Calculated properties

Formula & Symmetry & Case & Functional & Remark & Result & experiment \\
\hline
Al3N2Sb & P3m1, No. 156 & - & r2SCAN & - & calculated E_gap 0.00 eV & - \\
Ag6GaSb & P-6m2, No. 187 & - & PET-OMAD-S (machine-learned potential) & - & polycrystalline shear modulus in the Voigt-Reuss-Hill approximation 8.60 GPa; Hill-averaged Young's modulus 25.05 GPa; elastic constant C11 112.1 GPa; elastic constant C12 88.19 GPa; elastic constant C13 83.77 GPa; elastic constant C33 120.1 GPa & - \\
InAlO3 & P6_3/mmc, No. 194 & at 4.5 GPa & PBEsol & - & lowest ω_opt(Γ) (< 0 if imaginary) 92.51 cm⁻¹; mean electronic dielectric constant ε∞ 3.900; polarization-averaged long-wavelength refractive index 1.975; Δn (ne − no) -0.054 & - \\
ZrHf5C6 & C2/m, No. 12 & - & r2SCAN & - & calculated density 11.65 g/cc; mean nearest-neighbour (NN) spacing 2.316 Å; lattice constant a 10.39 Å; b 4.646 Å; lattice parameter c 6.573 Å; angle β between the conventional lattice vectors a and c 108.4 ° & - \\
TiCuAl & P3m1, No. 156 & - & PBEsol & - & elastic constant C44 41.47 GPa; ν_VRH 0.344; vL (polycrystal) 5.738 km/s; polycrystalline shear wave velocity 2.800 km/s; Debye temperature derived from elastic moduli 384.8 K & - \\
CoPd3 & P6_3/mmc, No. 194 & - & r2SCAN & - & calculated density 11.04 g/cc; mean nearest-neighbour (NN) spacing 2.679 Å; lattice constant a 5.421 Å; lattice parameter c 4.468 Å; average Pd-site bond length (12 nearest neighbors) 2.722 Å & - \\
Ag2B & P42/mnm & - & PBE & - & lattice constant a 5.085 Å; lattice parameter c 3.660 Å; calculated density 7.949 g/cc; mean nearest-neighbour (NN) spacing 2.212 Å & - \\
zircon-type ScPO4 & I4_1/amd, No. 141 & - & PBEsol & without LO-TO splitting & highest phonon wavenumber at q = 0 (without LO–TO splitting) 1055 cm⁻¹ & - \\
ordered InP0.25As0.5Sb0.25 & I-42m, No. 121 & - & r2SCAN & without LO-TO splitting & highest phonon wavenumber at q = 0 (without LO–TO splitting) 309 cm⁻¹ & - \\
In3GaAs4 & P-43m & - & HSEsol & - & calculated E_gap 0.22 eV & In0.75Ga0.25As (alloy, F-43m): band gap 0.57 eV (12 K, band-to-band photoluminescence peak) \\
AuCu3-type YSn3 & Pm-3m, No. 221 & - & PBEsol & - & volume 25.1 Å³ per atom & - \\
VB & Fm-3m, No. 225 & -2.25% uniaxial strain along [110] & LDA & - & total DOS at the Fermi energy 0.264 states/eV per atom; average Fermi velocity 4.391 10⁵ m/s; strain energy 5.291 meV per atom; uniaxial normal stress (compression negative) -7.840 GPa & - \\